Calculated properties

formula & symmetry & case & functional & remark & result & measured \\
\hline
LaAu7Zn5 & C2 & neutral Au vacancy (next to 6 Au, 2 La and 4 Zn), 26-atom cell & HSE06 & - & near-Fermi-level density of states (DOS, window half-width ≈ 0.4 eV) 0.318 states/eV per atom & - \\
Rh$_{3}$Cu(11$\bar{2}$0) & No. 166 & 5.3 Å thick & r²SCAN & - & near-Fermi-level density of states (DOS, window half-width ≈ 0.2 eV) 1.794 states/eV per atom & - \\
Mg$_{6}$GaSn & No. 123 & - & HSE06 & - & near-Fermi-level density of states (DOS, window half-width ≈ 0.4 eV) 0.322 states/eV per atom & - \\
Ti$_{9}$Fe$_{2}$Au$_{16}$ & No. 12 & pair in the far arrangement & HSE06 & - & near-Fermi-level density of states (DOS, window half-width ≈ 0.4 eV) 0.278 states/eV per atom & - \\
InAu$_{5}$Sb$_{2}$ & No. 11 & lead dopant on an indium site (Pb$_{In}$), on 1 of 4 sublattice sites & HSE06 & - & substitution energy E$_{sub}$ 0.13 eV & - \\
ordered Zr$_{0.5}$Ti$_{0.5}$Mn$_{2}$(10$\bar{1}$0) & No. 164 & 8.3 Å thick & HSE06 & - & calculated energy band gap 0.00 eV & - \\
Ca$_{2}$LaCu$_{4}$Ga$_{2}$ & No. 12 & neutral vacant copper site (Vac$_{Cu}$) (10-fold site), vs. pure elements, 27 atoms/cell & PBEsol & - & formation enthalpy 0.58 eV & - \\
Mg3Cd3S4Te2 & Pm & neutral Te vacancy (site 1 of 2), 48-atom cell & DD-PBE0 & - & calculated max. energy gap near E$_{F}$ 2.348 eV; calculated E$_{LUMO}$ − E$_{HOMO}$ 2.348 eV & - \\
Sc$_{4}$SiGe$_{3}$O$_{14}$ & No. 166 & - & HSE06 & - & median ħω of optical transitions 10.51 eV & - \\
Ag5Cu4 & Fmmm & (010) surface, 8.1 Å film & optPBE-vdW & doubtful: it includes the strain energy of another functional's geometry & surface energy γ 1.11 J m-2 & - \\
Mg$_{8}$In$_{3}$(100) & No. 12 & 4.8 Å thick & TM & - & workfunction 3.68 eV & - \\
Sc$_{3}$Al$_{2}$As$_{3}$Se$_{3}$ & No. 25 & - & rMS-RPBEl & - & formation enthalpy -0.94 eV atom⁻¹ & - \\
Mg$_{2}$CoAl$_{3}$ & No. 194 & - & HSE06 & - & near-Fermi-level density of states (DOS, window half-width ≈ 0.4 eV) 0.375 states/eV per atom & - \\
TaPd$_{6}$Cu$_{5}$ & - & film, in (010) orientation,, t$_{film}$ ≈ 12 Å, surface ∥ parent {110}_tet, Au replacing the outermost Cu & r²SCAN & - & workfunction 4.88 eV & - \\
Pd$_{2}$Au$_{3}$Sn$_{2}$ & No. 12 & - & r²SCAN & doubtful: it includes the strain energy of another functional's geometry & formation enthalpy -0.22 eV atom⁻¹ & - \\
LiCa$_{2}$NTe & No. 123 & neutral vacant tellurium site (Vac$_{Te}$), vs. pure elements, 30 atoms/cell & PET-OMat-S (machine-learned potential) & - & formation enthalpy 3.90 eV & - \\
V$_{7}$Sn & No. 139 & niobium dopant on a vanadium site (Nb$_{V}$) (8-fold site), on 1 of 28 sublattice sites & SCAN+rVV10 & - & near-Fermi-level density of states (DOS, window half-width ≈ 0.4 eV) 1.114 states/eV per atom & - \\
CuI$_{3}$ & No. 2 & neutral oxygen at an interstitial site (O$_{i}$), supercell of 32 atoms, under copper-rich conditions & HSE06 & doubtful: it includes the strain energy of another functional's geometry & formation enthalpy 0.55 eV & - \\
HfZrTaSi6 & P2 & neutral Zr vacancy, 36-atom cell, from the pure elements & r2SCAN+SOC & doubtful: it includes the strain energy of another functional's geometry & formation enthalpy 4.55 eV & - \\
CdSe(101) & No. 136 & 11.2 Å thick & LDA & - & ionization potential (IP) 5.92 eV & CdSe (P63mc): ionisation energy 6.62 eV (photoemission) \\
SrY$_{4}$In$_{5}$(101) & No. 123 & 11.1 Å thick & r2SCAN+SOC & - & calculated energy band gap 0.00 eV & - \\
Hf$_{3}$Ta$_{2}$Ga$_{3}$ & No. 193 & germanium dopant on a gallium site (Ge$_{Ga}$), on 1 of 12 sublattice sites & AM05 & - & near-Fermi-level density of states (DOS, window half-width ≈ 0.4 eV) 0.508 states/eV per atom & - \\
Zr$_{2}$Ge(10$\bar{1}$0) & No. 189 & 6.4 Å thick & HSE06 & - & near-Fermi-level density of states (DOS, window half-width ≈ 0.2 eV) 1.076 states/eV per atom & - \\
CaY$_{2}$Au$_{3}$ & No. 123 & - & r2SCAN+SOC & - & formation enthalpy -0.93 eV atom⁻¹ & - \\